First-principles data

| crystal | symmetry | theory | average volume per atom [Å³ per atom] | expt. |
|---|---|---|---|---|
| ZrAs2 | Pnma | DFT-r2SCAN | 19 | volume 18.87 Å³/atom (diffraction) |
| CsV3O6(SeO3)2 | P63 | r2SCAN+U | 14 | volume 14.33 Å³/atom (298 K, diffraction) |
| LiThIr4 | F-43m | DFT-r2SCAN | 18 | - |
| InAsTe3 | P2_1/m, No. 11 | rev-vdW-DF2 | 30 | - |